DFT results

DFT (r2SCAN) run on Zr6CuAu2 in I4/mmm, (001) surface finished: surface energy γ = 1.49 J m-2
r²SCAN+rVV10 run on Cd2Zn2PSe2Br in P1 finished: incompressibility = 53 GPa
DFT (r2SCAN) run on Pb2Y4N3 in P-3m1 (remark: with spin-orbit coupling) finished: energy above the convex hull of competing phases = 127 meV/atom
DFT (r2SCAN) run on monoclinic CuGa2O6P(13-2) slab in C2/m finished: surface energy γ = 0.72 J m-2
DFT (r2SCAN) run on trigonal C6NaSiSrZn in P-3m1 finished: atomic volume = 14.0 Å^3/atom
r²SCAN+rVV10 run on monoclinic Cs3S4Se in C2 finished: atomic volume = 33.1 Å^3/atom
hybrid DFT (HSE06) run on orthorhombic strontium metatantalate in Pbcn finished: calculated VBM–CBM gap = 6.06 eV [observed: SrTa2O6 (Pnma): band gap = 4.4 eV (powder, diffuse-reflection absorption spectroscopy)]
DFT (r2SCAN) run on orthorhombic IrSn3 intermetallic in Cmce finished: crystal density = 10.39 g/cc, cohesion energy = 4.40 eV/atom, electronic DOS g(E_F) = 0.294 per eV per atom
DFT (LDA) run on rhombohedral strontium lanthanum zirconium nitride SrLa7Zr6N14 in R-3, compare: mixture finished: volume in the local-density approximation = 14.41 Å^3/atom, LDA formation energy = -1.773 eV/atom
derived from HSE06, and from the study of self-trapping (r²SCAN+rVV10, with the carrier's self-interaction removed) run on RbSbO3 in R-3 finished: calculated band gap E_g less the depth of the STH state = 1.71 eV
DFT (r2SCAN) run on rhombohedral Li6CuAl2 intermetallic in R-3m, (11-20) slab finished: work function Φ = 3.02 eV
hybrid DFT (HSE06) run on GaAlO3 in R-3 finished: calculated minimum direct band gap = 6.22 eV, crystal density = 5.32 g/cc, energy above the convex hull of competing phases = 19 meV/atom [observed: GaAlO3 (alloy, R-3c): band gap = 6.45 eV (film, XPS energy-loss onset)]
hybrid DFT (HSE06) run on monoclinic BeNO4PTh in P2_1/c finished: calculated VBM–CBM gap = 5.78 eV
r²SCAN+DMFT at 600 K, paramagnetic run on CsTi3O6 in C2/m, double counting: following, kelvin: 600 finished: DMFT long-time local moment along one axis in the paramagnetic state, maximum over sites = 0.92 μB, maximum root-mean-square z component of the instantaneous local moment in DMFT = 1.38 μB
DFT (r2SCAN) run on cubic Sc3WRu4 intermetallic in Im-3m, (110) slab finished: surface energy γ = 2.38 J m-2
DFT (r2SCAN) run on monoclinic Y9Co8Ga2Al5 intermetallic in Pm finished: net magnetization = 0.00 μB per atom
DFT (r2SCAN) run on orthorhombic lanthanum scandium germanide LaScGe(001) slab in Pnma finished: work function Φ = 2.94 eV
DFT (r2SCAN) run on tetragonal palladium indium antimonide PdInSb in P4_2/mmc finished: crystal density = 8.35 g/cc, energy above the convex hull of competing phases = 41 meV/atom, cohesion energy = 3.41 eV/atom, electronic DOS g(E_F) = 0.32 per eV per atom
DFT-PBEsol run on monoclinic lanthanum zirconium titanium nitride La2Zr4Ti2N9 in C2/m finished: incompressibility = 195 GPa
DFT (r2SCAN) run on orthorhombic potassium nickel arsenide K2NiAs2 in Cmcm (remark: the magnetic order is undecided) finished: maximum atomic magnetic moment μ_max = 0.14 μB, μ_0M_s = 0.04 T, absolute value of the spin polarization at E_F = 49 %
DFT (r2SCAN) run on MgTcSi62 in R3m finished: net magnetization = 0.00 μB per atom
DFT (r2SCAN) run on Mg9W12(OH)2S24I4Cl12 in P3 finished: crystal density = 4.63 g/cc, energy above the convex hull of competing phases = 24 meV/atom, cohesion energy = 4.62 eV/atom
r²SCAN+rVV10 run on tetragonal F2K2O11Sr3Ti4 in I4/mmm finished: atomic volume = 12.6 Å^3/atom
HSE06+D3 run on Y2GaAlS6 in R3m finished: calculated VBM–CBM gap = 2.10 eV
r²SCAN+rVV10 run on orthorhombic neptunium(III) telluride in Pnma finished: ΔE_f = -1.39 eV/atom
DFT (r2SCAN) run on Ni3Sn in Pmmn, (001) surface, no spin finished: surface energy γ = 1.44 J m-2
DFT (r2SCAN) run on monoclinic Ag2O4SiZn in Pc finished: ε_∞ (r2SCAN) = 4.04
r²SCAN+rVV10 run on Lu2SiO5 in P21/c finished: net magnetization = 0.00 μB per atom
DFT (r2SCAN) run on tetragonal TiRh intermetallic in P4/mmm finished: ΔE_f = -0.79 eV/atom [observed: TiRh (phase not stated): formation enthalpy = -143 kJ/mol (calorimetry at 1400 K, high-temperature mixing calorimetry)]
hybrid DFT (HSE06) run on monoclinic MoO7Te2 in P2_1/c finished: calculated VBM–CBM gap = 4.04 eV
r²SCANh run on trigonal Ga2Mg3O18Te4 in P321 finished: atomic volume = 10.8 Å^3/atom
r²SCAN0 run on Mg8TaO3(SO4)7F in Cm finished: ΔE_f = -2.26 eV/atom